First-principles data

Al2S3 (aluminium sulphide) in R-3c, rhombohedral, neutral interstitial Al (Al_i), supercell of 30 atoms, under aluminum-rich conditions | SevenNet-l3i5+D3(BJ) (machine-learned potential) | defect formation enthalpy ΔH_f: 1.63 eV
rutile manganese(IV) oxide | PW91 (remark: not the ground state) | maximum local spin moment: 2.643 Bohr magnetons; vs measured: ordered moment = 2.34 μB (rutile, for Mn, neutron scattering)
TaAl3, (100) film, about 8 Å thick, with Ga for the outermost Al | DFT (PBE) | average nearest-neighbor distance ⟨d_NN⟩: 2.724 Å | vertical distance between the top and bottom atoms: 6.061 Å | d_NN between a substituted site and the rest of the film: 2.731 Å
Li2AgSb in Cmcm | SCAN | theoretical E_g (direct): 0.382 eV